First-principles data

| formula | space group | system | method | remark | result | expt. |
|---|---|---|---|---|---|---|
| BiSbSeTe2 | C2/m | C2/m order with 67% unlike pairs | revPBE | doubtful: it includes the strain energy of another functional's geometry | formation energy -0.2 eV/atom | - |
| beta-InSe | P63/mmc | at 2 GPa | PBE+D3(BJ) | - | bulk modulus 40 GPa | InSe (3-layer polytype, R3m) at ambient pressure: bulk modulus = 35 GPa (ultrasonic measurement) |